Simulation summary

With optB86b-vdW, we obtain for monoclinic TaSnSe<sub>4</sub> (P2/m) (remark: doubtful: it includes the strain energy of another functional's geometry) an enthalpy of formation of -0.54 eV per atom.
With PET-OMat-S (machine-learned potential), we obtain for monoclinic Fe<sub>3</sub>Ni<sub>3</sub>Au<sub>2</sub> (P2/m) an enthalpy of formation of 0.12 eV per atom.
As measured, VPt2 (Immm) has a formation enthalpy of -111.6 kJ/mol (direct synthesis calorimetry at 1473 K). Calculations on MoPt2-type VPt<sub>2</sub> with DFT-PBE yield an enthalpy of formation of -0.56 eV per atom.
Experiment gives YTaO4 (M' monoclinic, P2/c) a formation enthalpy of -2067 kJ/mol (powder, 298 K, oxide melt solution calorimetry with literature oxide enthalpies). Calculations on monoclinic yttrium orthotantalate (P2<sub>1</sub>) with SevenNet-0 (machine-learned potential) yield an enthalpy of formation of -3.21 eV per atom.
Measurements on As2S3 (phase not stated) find a formation enthalpy of -20 kcal/mol (298 K). Calculations on orthorhombic diarsenic trisulfide (Pnma) with PBE+D3(BJ) yield an enthalpy of formation of -0.20 eV per atom.
With MACE-MPA-0 (machine-learned potential), we obtain for orthorhombic Y<sub>4</sub>S<sub>3</sub>O<sub>3</sub> (Pnc2) an enthalpy of formation of -2.71 eV per atom.
In the lab, Bi2Se3 (R-3m) shows a formation enthalpy of -140.2 kJ/mol (298 K). With r²SCAN+D3(BJ), we obtain for rhombohedral bismuth triselenide an enthalpy of formation of -0.44 eV per atom.
Calculations on cubic ZrOTe (P2<sub>1</sub>3) with MACE-MPA-0 (machine-learned potential) yield an enthalpy of formation of -2.07 eV per atom.
Calculations on an ultrathin sheet of monoclinic PdTaNbS<sub>6</sub> (Cm) (thickness 1 layer) with SevenNet-l3i5 (machine-learned potential) (remark: doubtful: it includes the strain energy of another functional's geometry) yield an enthalpy of formation of -0.81 eV per atom.
With DFT-PBE, we obtain for rhombohedral GaAl<sub>3</sub>O<sub>6</sub> (R-3) an enthalpy of formation of -2.71 eV per atom.
Calculations on Ni2GeSi (Pmn21) with DFT-PBE yield an enthalpy of formation of -0.40 eV per atom.
With DFT-PBEsol, we obtain for monoclinic Hf<sub>3</sub>ZrN<sub>4</sub> (C2/m) an enthalpy of formation of -1.96 eV per atom.
With r²SCAN+rVV10, we obtain for LiMoC2 (R-3m) (remark: doubtful: it includes the strain energy of another functional's geometry) an enthalpy of formation of 0.52 eV per atom.
Calculations on orthorhombic WMoTe<sub>4</sub> (Pmn2<sub>1</sub>) with optB88-vdW (remark: doubtful: it includes the strain energy of another functional's geometry) yield an enthalpy of formation of -0.03 eV per atom.
In experiments on Rb2PtCl6 (Fm-3m), the formation enthalpy is -1245.6 kJ/mol, or -1.4344 eV/atom (298 K). Calculations on vacancy-ordered double perovskite rubidium chloroplatinate (Fm-3m) with DFT-PBEsol yield an enthalpy of formation of -1.31 eV per atom.
With DFT (LDA), we obtain for orthorhombic PbSiGe<sub>6</sub> (Amm2) an enthalpy of formation of 0.14 eV per atom.
Calculations on Al2NP (P3m1) with PET-OMat-S (machine-learned potential) yield an enthalpy of formation of -0.71 eV per atom.
With DFT-PBEsol, we obtain for tetragonal AuCuFe<sub>2</sub>Bi<sub>2</sub> (P-4m2) (remark: doubtful: it includes the strain energy of another functional's geometry) an enthalpy of formation of 0.38 eV per atom.
Calculations on triclinic Na<sub>6</sub>AsPS<sub>4</sub>Se<sub>4</sub> (P1) with DFT (LDA) (remark: doubtful: it includes the strain energy of another functional's geometry) yield an enthalpy of formation of -0.80 eV per atom.
With vdW-DF2, we obtain for orthorhombic Sn<sub>2</sub>Si<sub>9</sub>Ge (Fmm2) (remark: doubtful: it includes the strain energy of another functional's geometry) an enthalpy of formation of 0.25 eV per atom.
Calculations on Ni₄Pt₂RuCoSi₈ (Cm, #8) with MS2 (remark: doubtful: it includes the strain energy of another functional's geometry) yield an enthalpy of formation of -0.40 eV per atom.
Calculations on monoclinic Pt<sub>2</sub>NiCd (C2/m) with DFT (LDA) yield an enthalpy of formation of -0.12 eV per atom.
Calculations on In4Ga4SbAs3Bi4 (R3m) with PET-OMAD-S (machine-learned potential) yield an enthalpy of formation of -0.03 eV per atom.
Calculations on monoclinic Ga<sub>4</sub>GeS<sub>8</sub> (C2/m) with DFT-PBE yield an enthalpy of formation of -0.46 eV per atom.